Simulation summary

| crystal | space group | experiment | functional | result |
|---|---|---|---|---|
| pyrite-type zinc disulfide | - | - | HSE | calculated E$_g$^dir 2.86 eV |
| germanium disulphide | P4$_2$/nmc, tetragonal | - | HSE | calculated E$_g$^dir 2.44 eV |
| Zn$_2$ReAs$_3$O$_{13}$ | P-3, trigonal | - | HSE | calculated E$_g$^dir 4.12 eV; calculated E$_g$^SOC 3.97 eV |
| Rb$_2$BeSiTe$_2$Se$_2$ | C2/c, monoclinic | - | HSE | calculated E$_g$^dir 2.86 eV |
| Ba$_2$CdAs$_2$ | Pnma, orthorhombic | - | HSE | calculated E$_g$^dir 0.91 eV |
| scandium sesquiselenide | R-3m, rhombohedral | Sc2Se3 (Fddd): band gap 2.13 eV | r²SCAN+rVV10 | calculated E$_g$^dir 2.12 eV |
| Cs$_2$ZnHfS$_4$ | Fddd, orthorhombic | - | HSE | calculated E$_g$^dir 4.33 eV |
| Cs$_2$BaF$_4$ | I4/mmm, tetragonal | - | HSE | calculated E$_g$^dir 7.02 eV |
| Ti$_2$TcO$_6$ | P4$_2$/mnm, tetragonal | - | r²SCAN+U | calculated E$_g$^dir 1.39 eV |
| GaAl3O6 | R3 | GaAl3O6 (alloy, R-3c): band gap 7.88 eV (film, XPS energy-loss onset) | HSE | calculated E$_g$^dir 6.90 eV; calculated E$_g$^SOC 6.81 eV |
| RbZn$_3$GaS$_5$ | C2/c, monoclinic | - | HSE | calculated E$_g$^dir 3.45 eV |
| TlLaO2 | R-3m | - | HSE | calculated E$_g$^dir 2.82 eV; calculated E$_g$^SOC 2.69 eV |
| CoGaAl2O6 | Cm | - | HSE | calculated E$_g$^dir 4.37 eV; calculated E$_g$^SOC 4.05 eV |
| GaAlTe$_3$ | Cc, monoclinic | - | HSE | calculated E$_g$^dir 1.86 eV; calculated E$_g$^SOC 1.23 eV |
| CsPd2Te3 | R-3m | - | r²SCAN | calculated E$_g$^dir 0.48 eV |
| zirconium(II) bromide | P6$_3$/mmc, hexagonal | ZrBr2 (phase not stated): density 5 g/cm³ | HSE06+D3 | calculated E$_g$^dir 1.90 eV; calculated E$_g$^SOC 1.00 eV; calculated density 5.94 g/cc; decomposition energy (negative if stable) -88 meV per atom |